First-principles data

Mo1 S1 Se1 Te2 W1 in P3m1, superlattice with 1/1 periodicity | PBE+D3(BJ) | effective mass of electrons 0.50 m₀
Ge1 Hf1 O8 Si2 in Imm2, superlattice with 1/1 periodicity | PBE | effective mass of electrons 0.38 m₀
Cd1 Se1 Te1 Zn1 in P-4m2, superlattice with 4/4 periodicity | PBE+D3(BJ) (remark: doubtful: the cell isn't fully relaxed) | effective mass of electrons 0.06 m₀
Mg2 N2 Sr1 in P-3m1 | GLLB-SC | effective mass of electrons 0.25 m₀
cristobalite-like germanium diselenide in I-42d | PW91 | effective mass of electrons 0.56 m₀
Al1 Ga1 P2 in P-4m2, superlattice with 3/3 periodicity | revPBE | effective mass of electrons 0.37 m₀
Al1 In1 N3 Sc1 in I4mm | PBEsol (remark: doubtful) | effective mass of electrons 0.29 m₀
niobium dioxyfluoride (NbO2F) in P4/mmm | PBEsol (remark: doubtful) | effective mass of electrons 0.51 m₀
ZnGeAsP in I212121, 1 + 1 superlattice | PBE | effective mass of electrons 0.04 m₀
Ge4 S2 Se1 Te1 in Pm, superlattice with 1/1 periodicity | r2SCAN (remark: doubtful) | effective mass of electrons 0.33 m₀
Cd1 Te2 Zn1 in P3m1, superlattice with 1/1 periodicity | PBEsol | effective mass of electrons 0.06 m₀
aluminum nitride (AlN) in F-43m | PBEsol+D3(BJ) | effective mass of electrons 0.36 m₀
B2 P1 Sb1 in R3m | LDA | effective mass of electrons 0.31 m₀
S2 Se1 Te1 Zn4 in P-4m2, superlattice with 1/1 periodicity | GLLB-SC | effective mass of electrons 0.15 m₀
Br2 Cs1 Rb1 in P4/mmm, superlattice with 4/4 periodicity | r2SCAN (remark: doubtful: the result may have an error that comes from the set-up or the analysis) | effective mass of electrons 0.41 m₀
wurtzite GaN in P63mc | GLLB-SC | effective mass of electrons 0.18 m₀; vs measured: electron mass = 0.22 m_e (300 K, experimental literature value)